{"compound": "Nb2Ti2GeSi", "space_group": "No. 99", "method": "BEEF-vdW", "V/N [Å^3/atom]": 16.2}
{"compound": "barium magnesium fluoride BaMgF2", "space_group": "No. 166", "method": "SOGGA", "C33 [GPa]": 68.56, "C44 [GPa]": 21.64, "Poisson's ratio from the Hill-averaged bulk and shear moduli": 0.327, "vL (polycrystal) [km/s]": 4.352, "speed of sound (shear waves, polycrystal) [km/s]": 2.206, "Debye temperature from elastic constants [K]": 259.3}
{"compound": "Mg-Pd-Zn-Ga compound MgPd4Zn2Ga", "space_group": "No. 123", "method": "PBEsol", "frequency of the lowest Γ-point optical mode (negative values denote imaginary frequencies) [cm⁻¹]": 99.62, "ρph(300 K) in the ab plane [μΩ·cm]": 6.717, "ρph(300 K) along c [μΩ·cm]": 3.742, "electron-phonon coupling strength λ": 0.203, "electron mean free path λ (300 K) [nm]": 24.62}
{"compound": "CuSiO3", "space_group": "No. 51", "system": "uniaxial strain ε = -1.5% along [010]", "method": "HSE06+D3(BJ)", "remark": "not the ground state", "largest local spin magnetic moment μ_spin [Bohr magnetons]": 0.775, "E(ε) − E(0) [meV atom⁻¹]": 2.991, "uniaxial stress σ (positive in tension) [GPa]": -5.719}
{"compound": "LaMnBiO6", "space_group": "P312", "method": "r2SCAN", "remark": "not the ground state", "largest local spin magnetic moment μ_spin [Bohr magnetons]": 2.622}
{"compound": "Lu2C3N6", "space_group": "No. 12", "method": "optB88-vdW", "V/N [Å^3/atom]": 12.1, "expt.": "Lu2C3N6 (R32): volume 15.16 Å³/atom (293 K, diffraction)"}
{"compound": "tantalum sulfide TaS", "space_group": "No. 166", "method": "r2SCAN", "V/N [Å^3/atom]": 15.6}
{"compound": "cesium thallium fluoride Cs3TlF4", "space_group": "No. 160", "method": "RS-DDH", "theoretical smallest direct gap [eV]": 7.527}
{"compound": "In2Al5P3As4", "space_group": "No. 160", "system": "ε = -4.5% along [0001], all other strain components zero", "method": "PBEsol", "E(ε) − E(0) [meV atom⁻¹]": 21.25, "uniaxial stress σ (positive in tension) [GPa]": -6.629}
{"compound": "calcium scandium selenide CaScSe2", "space_group": "No. 123", "method": "r2SCAN", "density of states N(E) averaged over approximately EF ± 0.2 eV [states/eV per atom]": 0.427, "Fermi velocity averaged over the Fermi surface [10⁵ m/s]": 5.515, "isotropically averaged Drude plasma energy [eV]": 4.091, "intraband plasma energy for polarisation parallel to the basal plane [eV]": 4.143, "unscreened plasma frequency along c [eV]": 3.985, "bulk resistivity × MFP, directional mean [10⁻¹⁶ Ω m²]": 17.66}
{"compound": "Li-La-Ag compound LiLaAg2", "space_group": "No. 166", "method": "r2SCAN", "frequency of the lowest Γ-point optical mode (negative values denote imaginary frequencies) [cm⁻¹]": 91.58}
{"compound": "Zn3S2Se", "space_group": "No. 119", "system": "under biaxial strain of -0.5% in the (100) plane", "method": "r²SCAN0", "theoretical VBM–CBM gap [eV]": 3.96}
{"compound": "wurtzite GaP", "space_group": "No. 186", "system": "+1.5% biaxial strain parallel to (10-10), zero out-of-plane strain", "method": "M06-SX", "theoretical VBM–CBM gap [eV]": 2.10, "expt.": "GaP (P63mc): band gap 2.19 eV (nanostructure, film, 10 K, photoluminescence excitation)"}
{"compound": "anti-ThCr2Si2-type Gd2BiO2", "method": "LDA", "density of states N(E) averaged over approximately EF ± 0.2 eV [states/eV per atom]": 0.147, "spin polarization near the Fermi level [%]": -14.49, "largest local spin magnetic moment μ_spin [Bohr magnetons]": 6.856}
{"compound": "zinc phosphide ZnP2", "space_group": "No. 164", "method": "rVV10", "remark": "without LO-TO splitting", "highest Γ-point phonon frequency [cm⁻¹]": 341}
{"compound": "A15 V3Ga", "space_group": "Pm-3n", "method": "r2SCAN", "frequency of the lowest Γ-point optical mode (negative values denote imaginary frequencies) [cm⁻¹]": 98.94}
{"compound": "Mg-Ta-Cu compound Mg2TaCu", "space_group": "No. 139", "method": "HSE06", "density of states N(E) averaged over approximately EF ± 0.2 eV [states/eV per atom]": 0.456}
{"compound": "hafnium zirconium carbide Hf3ZrC4", "space_group": "No. 187", "method": "HSE06", "theoretical VBM–CBM gap [eV]": 0.00}
{"compound": "VCo2", "space_group": "Immm", "system": "on the lattice of WCo2", "method": "PBEsol+DMFT", "largest paramagnetic-state d-shell local moment at long times [Bohr magnetons]": 0.463, "max. d-shell μ_inst [Bohr magnetons]": 1.907, "quasiparticle mass enhancement factor m*/mb": 1.741}
{"compound": "Ti2SiGe3", "space_group": "No. 38", "method": "PET-MAD-S 1.6 (machine-learned potential)", "enthalpy of formation [eV per atom]": -0.22}
{"compound": "strontium calcium tin telluride SrCaSn2Te4", "space_group": "No. 10", "method": "PBEsol", "hole effective mass (harmonic mean over directions) [m0]": 0.259}
{"compound": "cesium tantalum niobium oxide Cs2TaNbO6", "space_group": "No. 44", "method": "HSE06", "V/N [Å^3/atom]": 18.7}
{"compound": "zinc aluminum gallium oxide Zn2AlGa3O8", "space_group": "No. 166", "method": "r²SCAN+D3(BJ)-ATM", "remark": "without LO-TO splitting", "highest Γ-point phonon frequency [cm⁻¹]": 730}
{"compound": "Cu2ZnSiSe4", "space_group": "I-42m", "method": "SevenNet-0 (machine-learned potential)", "V/N [Å^3/atom]": 21.8}